Simulation summary

Calculations on β-MoGe2 (I4/mmm) (+1.6% uniaxial strain along [001]) with r2SCAN+D3(BJ) yield a volume of 14.9 Å³/atom. In the lab, unstrained MoGe2 (Pnma) shows a volume of 15.65 Å³/atom (diffraction). Calculations on ε-ditungsten carbide with LAK yield a density of states within about 0.2 eV of the Fermi level of 0.545 states/eV per atom. Calculations on AlZn3 intermetallic (R-3m, No. 166) ((0001) in-plane biaxial strain of +1.5%) with DFT (PBEsol) yield a density of states within about 0.2 eV of the Fermi level of 0.286 states/eV per atom and a mean Fermi velocity of 13.93 10⁵ m/s. Calculations on GeSe2 (germanium diselenide) (I4_1/amd, No. 141) with DFT-LDA yield a volume of 21.3 Å³/atom. With r2SCAN meta-GGA, we obtain for RhSn2 intermetallic (Fm-3m, No. 225) (at the lattice parameters of PtSn2) a mean distance to the nearest neighbour of 2.809 Å and a mean distance from the Rh site to its 8 nearest neighbours of 2.809 Å. With PBEsol+SOC, we obtain for the europium cobalt phosphide EuCo2P2 (I4/mmm, No. 139) a net moment of 1.57 μB/atom. With DFT (PBEsol), we obtain for the lanthanum gold silicide La2AuSi (Pmmm, No. 47) a volume of 24.8 Å³/atom. With r2SCAN meta-GGA, we obtain for MnNbPt2 (P4/mmm) a density of states within about 0.2 eV of the Fermi level of 0.325 states/eV per atom, a mean Fermi velocity of 4.733 10⁵ m/s, a spin polarisation near the Fermi level of -56.79 % and a largest spin moment on one atom of 3.357 μB. With r2SCAN meta-GGA, we obtain for IrRhZnAl intermetallic (F-43m, No. 216) ((110) in-plane biaxial strain of -1.6%) a volume of 13.1 Å³/atom. Calculations on CuAg intermetallic (I4_1/amd, No. 141) with r2SCAN+SOC yield a volume of 14.4 Å³/atom. With HSE06 hybrid DFT, we obtain for the palladium indium antimonide Pd9InSb2 (P-3m1, No. 164) (+4.5% shear deformation between [0001] and [1-100]) a calculated band gap of 0.00 eV. Calculations on MgMn3OTe3 (C2, No. 5) with DFT (PBEsol) yield a net moment of 0.00 μB/atom. With vdW-DF3-opt2, we obtain for Ga4PAsSb2 (Pmm2, No. 25) a shear modulus (Hill average) of 32.80 GPa, a Young's modulus (Hill average) of 82.48 GPa, a Poisson's ratio (Hill average) of 0.257, a Vickers hardness (empirical estimate) of 4.953 GPa, a longitudinal speed of sound in a polycrystal of 4.416 km/s and a transverse speed of sound in a polycrystal of 2.525 km/s. With r2SCAN+SOC, we obtain for Sc2WC2 (C2/c) a density of states within about 0.2 eV of the Fermi level of 0.428 states/eV per atom. Calculations on MgZn4S3Te2 (Imm2, No. 44) (uniaxial strain ε = +1% along [100]) with r2SCAN meta-GGA yield a longest distance from Te to its first shell of neighbours of 2.734 Å and a mean transverse strain of -0.292 %. Calculations on ZrScRu2Co4C2 (I4/mmm) with HSE06 hybrid DFT yield a density of states within about 0.4 eV of the Fermi level of 0.257 states/eV per atom, a spin polarisation near the Fermi level of 29.71 %, a largest spin moment on one atom of 1.306 μB and an energy of mixing from ScRuCo2C and ZrRuCo2C in the P4/mmm structure of -50.08 meV/atom. With PET-OMat-S (machine-learned potential), we obtain for CrB2 (chromium diboride) (R-3m, No. 166) a volume of 7.9 Å³/atom. In experiments on CrB2 (P6/mmm), the volume is 7.82 Å³/atom (diffraction). Calculations on PtSb2 (platinum diantimonide) (Fm-3m, No. 225) with r2SCAN meta-GGA yield a volume of 23.9 Å³/atom. Experiment gives PtSb2 (Pa-3) a volume of 22.28 Å³/atom (diffraction). With r2SCAN meta-GGA, we obtain for Cd2Zn4S5Se (R3m) a volume of 21.9 Å³/atom. With DFT (PBEsol), we obtain for Gd2Si2O7 (gadolinium pyrosilicate) (C2/m, No. 12) a lattice constant a of 6.947 Å, a lattice constant b of 9.084 Å, a lattice constant c of 4.750 Å, a density of 5.459 g/cm³, a mean distance to the nearest neighbour of 1.752 Å and a β of the conventional cell of 101.5 °. Experiment gives Gd2Si2O7 (Pna21) a density of 5.46 g/cm³ (X-ray density). Calculations on FePt (iron platinum) (P4/nmm, No. 129) with r2SCAN meta-GGA (remark: doubtful: it relaxed to a cell whose proportions differ from the given one's by over 8%) yield an energy of formation of -0.22 eV/atom. Measurements on FePt (P4/mmm) find a formation enthalpy of -46 kJ/mol (high-temperature direct synthesis calorimetry). Calculations on the calcium iridium aluminum silicide Ca2Ir2AlSi (P4mm, No. 99) with r2SCAN meta-GGA yield a density of 6.932 g/cm³, a mean distance to the nearest neighbour of 2.646 Å, a lattice constant a of 4.214 Å, a lattice constant c of 7.011 Å and a mean distance from the Al site to its 4 nearest neighbours of 2.491 Å. With r2SCAN meta-GGA, we obtain for LiNi7 (Fm-3m) (on the lattice of PtNi7) a lowest optical phonon at the zone centre (negative if imaginary) of 124.7 cm⁻¹. Calculations on Zn4Cu2Ga (I4/mmm) with DFT (PBEsol) yield a volume of 14.3 Å³/atom. Calculations on Al3P2As (I-4m2, No. 119) ((001) in-plane biaxial strain of +2%) with DFT (PBEsol) yield an energy relative to the unstrained cell of 6.069 meV/atom and a mean in-plane stress, positive in tension of 2.257 GPa. Calculations on wurtzite-stannite CZTS with r2SCAN0 yield a calculated band gap of 2.34 eV. Calculations on the tin germanide SnGe7 (R3, No. 146) with GFN1-xTB (tight binding) yield a volume of 22.7 Å³/atom. With r2SCAN meta-GGA, we obtain for Mg2Y3Sc intermetallic (P4/mmm, No. 123) (uniaxial strain ε = -1.5% along [100]) a lattice constant c of 12.40 Å, a density of 3.539 g/cm³, a mean distance to the nearest neighbour of 3.321 Å, a shortest distance from Y to its first shell of neighbours of 3.310 Å, a longest distance from Y to its first shell of neighbours of 4.244 Å and a mean transverse strain of 0.590 %. Calculations on the titanium tantalum silicide TiTaSi (P4/nmm, No. 129) with DFT (PBEsol) yield a volume of 16.2 Å³/atom. With MACE-MPA-0 (machine-learned potential), we obtain for TaTiRh4Al6 intermetallic (I4/mmm, No. 139) an energy of formation of -0.83 eV/atom. With HISS, we obtain for TaW3 intermetallic (Immm, No. 71) a transverse speed of sound in a polycrystal of 2.648 km/s and an elastic Debye temperature of 348.9 K. Calculations on wurtzite CdSe (P63mc) (+1% uniaxial strain along [1-100]) with MACE-MPA-0+D3(BJ) (machine-learned potential) yield an energy relative to the unstrained cell of 0.294 meV/atom and a uniaxial stress, positive in tension of 0.329 GPa.